With PET-MAD-S 1.6 (machine-learned potential), we obtain for Ra2AuInO4 [P4/mmm] (+0.75% biaxial strain in the (110) plane) an energy relative to the unstrained cell of 1.005 meV/atom and a mean in-plane stress, positive in tension of 1.116 GPa. With PBEsol, we obtain for CuAu3Ag8 [#12] a bulk modulus of 136 GPa. With BEEF-vdW, we obtain for CaAuLi [#44] (external pressure of 1.5 GPa) a computed band gap of 0.00 eV. In the lab, CaAuLi (Pnma) at ambient pressure shows a band gap of 0 eV (metallic, no gap). Calculations on La2Pd2Sn [#71] with HISS+SOC yield a computed band gap of 0.00 eV. Calculations on CaTaGe [P4/nmm] with MS1 yield a density of states within about 0.2 eV of the Fermi level of 0.487 states/eV per atom. Calculations on Hf2In2N [#166] with TM yield a formation energy of -0.88 eV per atom. With optB88-vdW, we obtain for NaSrInF6 [#149] (external pressure of 5 GPa) a volume of 14.9 Å³ per atom. Calculations on Cs2PuBr6 [#164] with r2SCAN yield a largest spin moment on one atom of 4.452 μB. Calculations on ordered In0.5Ga0.5YN2 [#160] with r2SCAN yield a formation energy of -0.90 eV per atom. Calculations on FeRhCoSi [#216] (+1% uniaxial strain parallel to [001]) with HSE12s yield a volume of 12.5 Å³ per atom. Calculations on L12 Fe3Pt [Pm-3m] with r2SCAN yield a lattice constant a of 3.745 Å, a density of 11.47 g/cm³, a mean distance to the nearest neighbour of 2.648 Å, a shortest distance from Pt to its first shell of neighbours of 2.648 Å and a longest distance from Pt to its first shell of neighbours of 2.648 Å. Measurements on it find a = 3.87 Å (diffraction). With HSE06, we obtain for ScMnNi4 [F-43m] a volume of 13.0 Å³ per atom. With LDA, we obtain for ordered CdSi0.5Ge0.5P0.5As1.5 [#1] (remark: doubtful: the gap is so narrow that the bands may be inverted) a hole mass (harmonic mean over directions) of 0.059 m_e. Calculations on OsSi4P4 [#1] with r²SCAN+SOC yield a computed smallest direct gap of 2.023 eV. With OFR2, we obtain for ScTiV2P2 [#107] (using the ScZrV2P2 cell parameters) a computed band gap of 0.00 eV. With HISS, we obtain for CoNiGeSi [#26] a density of states within about 0.2 eV of the Fermi level of 0.131 states/eV per atom. With r2SCAN, we obtain for InAl2P2Sb [#8] (+2.4% uniaxial strain parallel to [100]) (remark: without LO-TO splitting) a highest zone-center phonon frequency of 419 cm⁻¹. Calculations on Mo2Pd5Ir [#38] with PET-OMAD-S (machine-learned potential) yield a bulk modulus of 244 GPa. Calculations on VInO3 [#148] with PBEsol+SOC yield a computed band gap of 0.00 eV. With SevenNet-l3i5 (machine-learned potential), we obtain for ordered Cd0.5Zn0.5GeSb2 [#82] a lowest optical phonon at the zone centre (negative if imaginary) of 34.43 cm⁻¹. Calculations on In3NPSb [P1] with LDA yield a density of states within about 0.4 eV of the Fermi level of 0.138 states/eV per atom. Calculations on TaMoVCrC2 [#99] (under uniaxial strain of +2% in the [110] direction, other dimensions fixed) with r2SCAN (remark: without LO-TO splitting) yield a highest zone-center phonon frequency of 704 cm⁻¹. Calculations on CsNaS [#131] with M08-SO yield a computed band gap of 3.33 eV. With PBEsol, we obtain for chalcopyrite ZnGeP2 [I-42d] (+1.12% shear strain between [100] and [001]) (remark: doubtful) a mean electronic relative permittivity of 12.29 and a long-wavelength refractive index (mean over directions) of 3.506. Measurements on unstrained ZnGeP2 (chalcopyrite, I-42d) find an electronic permittivity of 10.07 and a refractive index of 3.1 (mid-infrared).